- C, sheet, +1.6% biaxial strain in its plane: PBEsol (remark: without LO-TO splitting) highest zone-center phonon 1497 cm-1
- O1 Zn1: LDA volume 11.3 Å³/atom [lab value: volume 11.90 Å³/atom (298 K, diffraction)]
- TaTiSi (space group P3212): r2SCAN density 8.946 g/cm³, mean distance to the nearest neighbour 2.709 Å, lattice constant a 4.860 Å, lattice constant c 6.993 Å, mean distance from the Ti site to its 10 nearest neighbours 2.774 Å
- Ca3 O1 Sn1 (space group Pm-3m, no. 221), at the lattice parameters of Sr3SnO: PBE bulk modulus 21 GPa
- Se1 Sn1 Te1 Zn1 (space group Pm, no. 6): PBE volume 31.0 Å³/atom
- As2 Mo1 (space group Pa-3, no. 205): LAK magnetic moment 0.72 μB/atom
- hexagonal FeGe, magnetic ordering: ferromagnetic: PBE magnetic moment 0.66 μB/atom [lab value: FeGe (cubic B20, P213): saturation moment per atom 0.5 μB]
- Li2 Nb1 O6 Ta1 (space group P4/m, no. 83): PBE (remark: without LO-TO splitting) highest zone-center phonon 855 cm-1
- O2 Ti1 (space group P42/nmc, no. 137): GW (G₀W₀@PBE) theoretical smallest direct gap 3.905 eV [lab value: O2 Ti1 (anatase, I41/amd): smallest direct gap 3.5 eV]
- α-Zr (space group P63/mmc, no. 194), biaxially strained by +3% in the (10-10) plane, cell otherwise fixed: PBE (remark: without LO-TO splitting) highest zone-center phonon 116 cm-1
- Nb1 Sn3 Te8 (space group P-6m2, no. 187): LDA (remark: doubtful: it includes the strain energy of another functional's geometry) formation energy -0.10 eV/atom
- antifluorite K2O (space group Fm-3m), +1.6% uniaxial strain along [111]: PET-OMAD-S (machine-learned potential) (remark: without LO-TO splitting) highest zone-center phonon 199 cm-1